Compound, Space group, System, Theory, Remark, Result, observed
V5C2N3, R-3m, at 8 GPa, PBEsol, -, mean density of states in a window of roughly ±0.2 eV centred on EF 0.610 states/eV per atom, -
YAlO3, R-3c, -, PBEsol, doubtful: the cell is unstable against strain in DFT, isotropic Young's modulus in the Voigt–Reuss–Hill (VRH) scheme 296.6 GPa; Poisson's ratio (Voigt–Reuss–Hill average) 0.254; longitudinal sound speed in the polycrystalline material 8.170 km s⁻¹; transverse sound velocity vt of the polycrystalline aggregate 4.689 km s⁻¹; Debye temperature ΘD from the average sound velocity 716.9 K, "YAlO3 (perovskite structure, Pnma): longitudinal speed of sound = 8.12 km/s (polycrystal), transverse speed of sound = 4.57 km/s (polycrystal)"
HfTaSiGe, Pmmm, -, PBEsol, -, calculated band gap 0.00 eV, -
ZnGeN2, R3m, -, PET-OMAD-S+D3(BJ) (machine-learned potential), -, formation energy -0.21 eV per atom, -
Rb2CdSeSO6, R-3m, R-3m order with 100% unlike pairs, MACE-MPA-0+D3(BJ) (machine-learned potential), -, volume 17.0 A^3/atom, -
rock-salt LaSe, Fm-3m, -, PET-MAD-S 1.6 (machine-learned potential), -, volume 28.4 A^3/atom, volume = 27.60 Å³/atom (diffraction)
antifluorite Mg2Sn, Fm-3m, -, PBE+D3, -, mean density of states in a window of roughly ±0.2 eV centred on EF 0.081 states/eV per atom, -
Nb2HfCN2, I4/mmm, -, PET-OMat-S (machine-learned potential), -, volume 11.5 A^3/atom, -
PtPdNi2, I-4m2, -, PBE, -, net magnetization 0.53 μ_B/atom, -
NbPbC2, P-3m1, -, PBEsol, -, formation energy 0.77 eV per atom, -
In3Al2NSb4, R3m, -, PBE, doubtful: it includes the strain energy of another functional's geometry, formation energy 0.08 eV per atom, -
HfSSe, -, sheet, r²SCAN, doubtful, E_vac − E_CBM 4.91 eV, -
Hf4NbC5, R-3m, -, WC, -, mean density of states in a window of roughly ±0.2 eV centred on EF 0.234 states/eV per atom, -
EuCdZnP2, P3m1, -1.5% (11-20) biaxial strain, PW91, -, calculated band gap 0.00 eV, -
ordered In0.5Ga1.5O3, Cm, +1.5% uniaxial deformation along [010], PBE, -, longest O–neighbour distance in the first coordination sphere 2.233 angstrom; average transverse strain -0.448 %, -
ordered Ga0.5Al0.5Sb, Cm, -, r2SCAN+D3(BJ), -, harmonic mean of the directional hole effective masses 0.164 m₀, -
MgSr2TeO6, Fm-3m, constrained to the MgBa2TeO6 lattice, r²SCAN, -, average distance from each atom to its closest neighbor 2.147 angstrom; mean bond length between the Sr site and its 12 nearest neighbours 2.879 angstrom, -
InAuPdSb, F-43m, -, PET-OMat-S (machine-learned potential), -, volume 20.9 A^3/atom, -
GeSc2TeS3, Imm2, +3.6% biaxial strain in the (001) plane, LDA, -, volume 22.5 A^3/atom, -
CoAg, P-6m2, -, SCAN, -, formation energy 0.39 eV per atom, -
KCoF3, P4/mmm, pressurized to 6 GPa, PBEsol, -, net magnetization 0.00 μ_B/atom, -
ZnSiN2, P-6m2, -, PET-OMAD-S (machine-learned potential), doubtful: it includes the strain energy of another functional's geometry, formation energy 0.30 eV per atom, -
TiSiN2O, Cc, -, r²SCAN, doubtful: it includes the strain energy of another functional's geometry, formation energy -1.93 eV per atom, -
BaPSe3, P21/c, constrained to the BaPS3 lattice, HSE06@PBE, -, calculated band gap 2.87 eV, -
PtAu, Fd-3m, -, RPBE, -, formation energy 0.05 eV per atom, -
ordered Sn0.125Si0.875, R3, constrained to the GeSi7 lattice, GFN1-xTB (tight binding), -, mean density of states in a window of roughly ±0.2 eV centred on EF 0.147 states/eV per atom, -
ordered MoS1.5Se0.5, P3m1, -, r²SCAN, -, calculated band gap 0.89 eV, "MoS1.5Se0.5 (alloy, P63/mmc): optical gap = 1.79 eV (1 layer, photoluminescence)"
In2Ga3AlN6, P3m1, -, PBEsol, -, formation energy -0.45 eV per atom, -
ZnSnP2, Pmn21, -, LDA, -, ρ_calc 4.671 g/cm^3; average distance from each atom to its closest neighbor 2.371 angstrom; cell length a 3.972 angstrom; unit-cell parameter b 7.903 angstrom; unit-cell parameter c 5.572 angstrom, "ZnSnP2 (chalcopyrite, I-42d): density = 4.53 g/cm³ (from lattice constants)"
ordered SnS1.25Se0.75, R3m, -, PET-OMAD-S (machine-learned potential), -, minimum optical phonon frequency ω_min at the Γ point (imaginary modes negative) 55.04 1/cm, -
LaIn3, Pm-3m, -, PBE, -, mean density of states in a window of roughly ±0.2 eV centred on EF 0.528 states/eV per atom; GH 28.00 GPa; isotropic Young's modulus in the Voigt–Reuss–Hill (VRH) scheme 70.79 GPa; single-crystal elastic constant C11 82.98 GPa; single-crystal elastic constant C12 33.45 GPa; single-crystal elastic constant C44 30.40 GPa, -
stannite-type Cu2ZnSnSe4, -, +1% (100) biaxial strain, PBE, -, minimum optical phonon frequency ω_min at the Γ point (imaginary modes negative) 57.66 1/cm, -